{"formula": "Al₂BIn₃P₆", "sg": "P3m1", "xc": "PBEsol", "volume [Å^3/atom]": 21.4}
{"formula": "CaO₅V₂", "sg": "Pmmn", "xc": "BEEF-vdW", "remark": "not the ground state", "maximum site-projected spin moment [μB]": 0.977}
{"formula": "Ni2AgCu2Al5", "sg": "C2/m", "case": "+2.4% biaxial strain in the (010) plane, other dimensions held", "xc": "r²SCAN", "density of states within about 0.2 eV of the Fermi energy [states/eV per atom]": 0.284, "avg. in-plane stress (+ = tension) [GPa]": 6.225}
{"formula": "1T-SiTe₂", "xc": "r2SCAN+D3(BJ)", "density of states within about 0.2 eV of the Fermi energy [states/eV per atom]": 0.417, "avg. Fermi velocity v_F [10⁵ m/s]": 4.991}
{"formula": "AgBr₆K₂Mn", "sg": "C2/m", "case": "spins ferromagnetic", "xc": "MGGAC", "magnetization M [μB per atom]": 0.40}
{"formula": "hexagonal C40 Si₂Ti", "case": "-2% biaxial strain in the (10-10) plane", "xc": "MS-B86bl", "density of states within about 0.2 eV of the Fermi energy [states/eV per atom]": 0.376}
{"formula": "As₃CaW", "sg": "C2/m", "xc": "PBEsol", "volume [Å^3/atom]": 24.0}
{"formula": "Ba2Zr2N5", "sg": "P4/mmm", "xc": "PBEsol", "B_0 [GPa]": 110}
{"formula": "alpha-Bi2SeO5", "sg": "Aem2", "case": "+4.5% biaxial strain in the (010) plane", "xc": "r2SCAN+D3(BJ)", "energy relative to the unstrained structure [meV/atom]": 16.57, "avg. in-plane stress (+ = tension) [GPa]": 3.381}
{"formula": "Au₇In₂Ni₂", "sg": "C2/m", "xc": "r²SCAN", "volume [Å^3/atom]": 18.2}
{"formula": "AsGePPbSn", "sg": "P1", "xc": "HSE06", "calculated E_g [eV]": 0.00}
{"formula": "CoCu₆", "sg": "R-3", "xc": "PBEsol", "calculated E_g [eV]": 0.00}
{"formula": "CoIrTi₂", "sg": "R-3m", "xc": "PBEsol", "formation energy per atom [eV per atom]": -0.66}
{"formula": "HfTi2Pd4Sb4", "sg": "Ama2", "xc": "PET-OMat-S (machine-learned potential)", "volume [Å^3/atom]": 22.1}
{"formula": "Cu2InBi", "sg": "P4mm", "case": "on the lattice of Ni2InBi", "xc": "PBEsol", "density of states within about 0.2 eV of the Fermi energy [states/eV per atom]": 0.317, "avg. Fermi velocity v_F [10⁵ m/s]": 10.02}
{"formula": "InSeTl", "sg": "C2/m", "xc": "LDA", "density of states within about 0.2 eV of the Fermi energy [states/eV per atom]": 0.191}
{"formula": "C₈H₈N₂O₂", "sg": "C2/c", "case": "at 1.5 GPa", "xc": "r2SCAN+D4", "volume [Å^3/atom]": 8.2, "experiment": "C8H8N2O2 (C2/c) at ambient pressure: volume 9.38 Å³/atom (133 K, diffraction)"}
{"formula": "S₈SnW₂", "sg": "P-3m1", "xc": "r2SCAN+D3(BJ)", "volume [Å^3/atom]": 25.9}
{"formula": "Mg2SiO4", "sg": "P-3m1", "xc": "SOGGA", "calculated direct gap E_g,dir [eV]": 4.651, "experiment": "Mg2SiO4 (forsterite, Pnma): band gap 8.7 eV (300 K, normal-incidence specular reflectance)"}
{"formula": "Mg₅NbO₆", "sg": "C2/m", "xc": "PBEsol", "remark": "doubtful: a missing or small moment may come from starting with too little spin, or none", "B_0 [GPa]": 162}
{"formula": "RuBi2", "sg": "Pnnm", "xc": "SCAN", "volume [Å^3/atom]": 23.7}
{"formula": "Cd₃MgSe₂Te₂", "sg": "Cmmm", "xc": "MACE-MPA-0 (machine-learned potential)", "lowest q = 0 optical phonon frequency ν_opt (minus sign if imaginary) [cm^-1]": -48.74}
{"formula": "Au₂Ni₃Zn₃", "sg": "P-4m2", "xc": "PBEsol", "density of states within about 0.2 eV of the Fermi energy [states/eV per atom]": 0.393}
{"formula": "NiRh2S4", "sg": "Fd-3m", "xc": "HSE06", "calculated E_g [eV]": 0.00}